crystal	space group	case	functional	remark	result	experiment
NbPt2	Immm, no. 71	-	LDA	-	volume 15.4 Å³ per atom	volume = 15.60 Å³/atom (diffraction)
Sn2CSi	C2, no. 5	-	rev-vdW-DF2	-	formation energy from the elements 0.45 eV/atom	-
KZrF5	Immm, no. 71	-1.5% (001) biaxial strain	GGA-PBEsol	-	E_strain 3.150 meV per atom; mean in-plane stress σ_∥ (positive = tensile) -1.745 GPa	-
LiZrRuSb	F-43m, no. 216	-	r²SCAN	-	harmonic average of the effective mass of holes over crystal directions 0.644 m0	-
NbPtNi4	F-43m, no. 216	-	GGA-PBEsol	-	density of states N(E) averaged over approximately E_F ± 0.2 eV 0.780 states/eV per atom; Voigt–Reuss–Hill shear modulus 123.7 GPa; Young's modulus (Voigt–Reuss–Hill average) 319.8 GPa; elastic stiffness constant C11 409.3 GPa; elastic stiffness constant C12 181.1 GPa; elastic stiffness constant C44 130.5 GPa	-
Sr2MnO3	Immm, no. 71	-	rigid-ion Morse (force field)	doubtful: it relaxed to a cell whose proportions differ from the given one's by over 8%	lowest zone-center optical phonon frequency (negative if imaginary) -55.98 1/cm	-
1T-TaS2	P-3m1	+1.2% uniaxial strain along [11-20]	optB88-vdW	-	computed bandgap energy 0.00 eV	-
MgRu2Al3	P4/mmm	-	GGA-PBEsol	-	K_0 124 GPa	-
rhombohedral graphite (C)	R-3m, no. 166	at 2 GPa	GFN1-xTB (tight binding)	-	volume 8.0 Å³ per atom	C (R-3m) at ambient pressure: volume = 8.74 Å³/atom (diffraction)
Ag2CuAsTe4	I-4	-1% biaxial strain in the (110) plane	PET-OMAD-S (machine-learned potential)	-	lowest zone-center optical phonon frequency (negative if imaginary) 16.30 1/cm	-
LiSrRhF6	P312, no. 149	-	GGA-PBEsol	-	lowest zone-center optical phonon frequency (negative if imaginary) 92.21 1/cm; orientationally averaged electronic relative permittivity ε_r,∞ 2.499; orientationally averaged refractive index in the long-wavelength limit 1.581; refractive index difference n_e − n_o -0.010	-
Rb2I2BrCl	Cm	1 + 1 superlattice	r²SCAN	-	density 3.415 g/cc; mean nearest-neighbor separation 3.085 Å; a 23.29 Å; b 4.760 Å; length of lattice vector c 4.739 Å; β (conventional cell) 90.90 degrees	-
Sr2ZnPBi	P21/m	-	optB88-vdW	-	computed bandgap energy 0.29 eV	-
K4SSe	C2/m, no. 12	-	LDA	-	computed minimum vertical band gap 1.509 eV	-
Cs2NaFeCl6 double perovskite	-	shear strain of +1.5% between the [001] and [110] directions	B1WC	-	computed bandgap energy 2.67 eV	unstrained Cs2NaFeCl6 (cubic ordered double perovskite, Fm-3m): band gap = 2.48 eV (single crystal, 90 K, optical absorption)
InNiSb	F-43m, no. 216	-	PBEsol+DMFT	-	largest lasting magnetic moment of any d shell in the paramagnetic regime 0.039 Bohr magnetons; maximum equal-time d-shell moment 0.953 Bohr magnetons; quasiparticle mass enhancement 1.165	-
TiMoNi2Zn2	P-3m1, no. 164	-	SevenNet-0 (machine-learned potential)	-	elastic stiffness constant C44 36.02 GPa; VRH Poisson's ratio 0.395; polycrystalline longitudinal sound velocity 5.195 km s⁻¹; speed of sound (shear waves, polycrystal) 2.164 km s⁻¹; θ_D^el 306.8 K	-
Mg4Mn4Si3Ge	I4mm, no. 107	+1.5% strain along [110], no Poisson relaxation	PET-OMat-S (machine-learned potential)	not the ground state	E_strain 1.488 meV per atom; tension-positive uniaxial stress 2.035 GPa	-
Zr2TiNb6	Fmmm	at 3 GPa	HSE	-	volume 18.6 Å³ per atom	-
Pd2GeSi	P4mm, no. 99	-	GGA-PBEsol	-	formation energy from the elements -0.50 eV/atom	-
BaMnSb	P4/nmm, no. 129	-	GGA-PBEsol	not the ground state; without LO-TO splitting	maximum zone-center phonon frequency (no LO-TO splitting) 172 1/cm	-
Sr2HgAs2	Cmc21	-	GGA-PBEsol	-	K_0 43 GPa	-
Al2SSe2	Imm2, no. 44	at the lattice parameters of Ga2SSe2	MN12-SX	-	computed bandgap energy 3.31 eV	-
SrMg2Ti2O7	Imm2	at 12 GPa	PET-OMat-S+D3(BJ) (machine-learned potential)	-	volume 10.3 Å³ per atom	-